At the DFT (PBEsol) level, the (11-20) face of MgCdZn3Se5 (R3m) (6.1 Å film) shows a calculated minimum direct energy gap of 2.059 eV. At the DFT (PBEsol) level, the (10-10) face of Sc2GaN3 (P-3m1) (10.8 Å film) shows a calculated minimum direct energy gap of 1.277 eV. At the PBE0@PBE level, α-cristobalite-like carbon dioxide shows a calculated minimum direct energy gap of 10.03 eV. At the HSE06@PBE level, a free-standing 2D crystal of WMoSe3Te (C2/m) (2 layers) shows a calculated minimum direct energy gap of 1.660 eV. According to HSE06@PBE, ordered In0.5Ga0.5Se (R3m) has a calculated minimum direct energy gap of 0.947 eV. According to hybrid DFT (HSE06), HfPt3Se4Te4 (P3m1) has a calculated minimum direct energy gap of 0.671 eV. At the PBE0@PBE level, the (11-20) face of bismuth antimonide (R3m) (6.7 Å film) shows a calculated minimum direct energy gap of 1.477 eV. According to HSEsol, the (100) surface of stishovite (SiO2) (P42/mnm) (8.4 Å film) has a calculated minimum direct energy gap of 6.610 eV. Experiment gives bulk SiO2 (P42/mnm) an optical gap of 8.75 eV (single crystal, 290 K, optical absorption threshold). According to hybrid DFT (HSE06), the (100) face of ordered Zr0.5Ti0.5O2 (I-4m2) (7.7 Å film) has a calculated minimum direct energy gap of 4.937 eV. Experiment gives bulk Zr0.5Ti0.5O2 (alloy, Pbcn) a band gap of 3.65 eV (diffuse reflectance at room temperature). According to PBE0@PBE, a free-standing 2D crystal of WMoS3Se (Cm) (3 layers) has a calculated minimum direct energy gap of 2.151 eV. According to RPBE, the (11-20) surface of In5NP2As2 (R3m) (6.2 Å film) has a calculated minimum direct energy gap of 0.743 eV. According to HSE06@PBE, a free-standing 2D crystal of HfZrS3Se (Cm) (1 layer) has a calculated minimum direct energy gap of 1.761 eV. At the r²SCAN+D4 level, a sheet of gamma-GaSe (R3m) (2 layers) shows a calculated minimum direct energy gap of 2.009 eV. Measurements on GaSe (R3m) find a band gap of 2.3 eV (film, doped, 3 layers, 77 K, Scanning tunnelling spectroscopy). According to DFT (r2SCAN), the (111) face of cuprite-type silver(I) oxide (10.9 Å film) has a calculated minimum direct energy gap of 0.629 eV. In the lab, bulk Ag2O (Pn-3m) shows a band gap of 1.2 eV. At the HSE06@PBE level, the (010) face of baddeleyite (zirconium dioxide) (7.8 Å film) shows a calculated minimum direct energy gap of 3.555 eV. Experiment gives bulk ZrO2 (monoclinic, P21/c) a smallest direct gap of 5.3 eV (electron energy loss spectroscopy). According to HSE06@PBE, a free-standing 2D crystal of AsSbI6 (R3) (2 layers) has a calculated minimum direct energy gap of 2.671 eV. At the HSE06@PBE level, the (11-20) face of alpha-lithium gallium oxide (R-3m) (7.3 Å film) shows a calculated minimum direct energy gap of 4.130 eV. Experimentally, bulk LiGaO2 (Pna21) has a band gap of 5.2 eV. At the hybrid DFT (HSE06) level, Ba2ScTaS6 (R-3) shows a calculated minimum direct energy gap of 1.484 eV. According to hybrid DFT (HSE06), β-silicon nitride has a calculated minimum direct energy gap of 6.003 eV. When Si3N4 (cubic spinel, Fd-3m) is measured, the band gap is 4.8 eV (powder, soft X-ray absorption and emission spectroscopy). At the DFT (r2SCAN) level, the (100) face of rutile hafnia (12.1 Å film) shows a calculated minimum direct energy gap of 4.523 eV. In experiments on bulk HfO2 (phase not stated), the smallest direct gap is 5.9 eV. According to DFT (PBE), the (11-20) face of ordered Si0.5Ge0.25Sn0.25 (P3m1) (6.2 Å film, hydrogen-capped) has a calculated minimum direct energy gap of 2.288 eV. According to DFT (LDA), the (001) face of rock-salt strontium sulphide (Fm-3m) (12.1 Å film) has a calculated minimum direct energy gap of 2.285 eV. Experimentally, bulk SrS (NaCl type, Fm-3m) has a smallest direct gap of 4.83 eV (single crystal, 2 K, direct gap at X point). At the DFT (PBE) level, the (110) face of vacancy-ordered double perovskite cesium hexachloroplumbate(IV) (7.6 Å film) shows a calculated minimum direct energy gap of 1.668 eV. At the optB88-vdW level, the (11-20) face of zinc silicon nitride (R3m) (7.6 Å film) shows a calculated minimum direct energy gap of 1.282 eV. According to hybrid DFT (HSE06), indium monotelluride (P63/mmc) has a calculated minimum direct energy gap of 1.079 eV. Measurements on InTe (P63/mmc) find a band gap of 2.1 eV (film, 1 layer, scanning tunnelling spectroscopy). At the hybrid DFT (HSE06) level, the (11-20) face of Cu2GaAlO4 (P-3m1) (7.4 Å film) shows a calculated minimum direct energy gap of 2.297 eV. According to hybrid DFT (HSE06), a free-standing 2D crystal of ScSbSe2Te (R3m) (1 layer) has a calculated minimum direct energy gap of 1.023 eV. At the HSE06@PBE level, the (110) face of zinc-blende aluminum nitride (7.7 Å film) shows a calculated minimum direct energy gap of 3.984 eV. As measured, AlN (F-43m) has a smallest direct gap of 5.93 eV (film, spectroscopic ellipsometry). According to HSE06@PBE, the (11-20) surface of α-GeTe (R3m) (12.5 Å film) has a calculated minimum direct energy gap of 1.022 eV. According to DFT (PBE), the (10-10) surface of HgSe (P3221) (4.9 Å film) has a calculated minimum direct energy gap of 0.887 eV. Experimentally, bulk HgSe (F-43m) has a band gap of 0.0 eV (zero-gap material). According to DFT (LDA), a free-standing 2D crystal of 2H-cadmium(II) iodide (2 layers) has a calculated minimum direct energy gap of 2.361 eV. Experimentally, CdI2 (P63mc) has a smallest direct gap of 3.8 eV (at an unstated temperature, by optical reflectivity, on a single crystal). According to HSE06@PBE, the (001) face of hafnium oxysulfide (P213) (5.6 Å film) has a calculated minimum direct energy gap of 3.884 eV.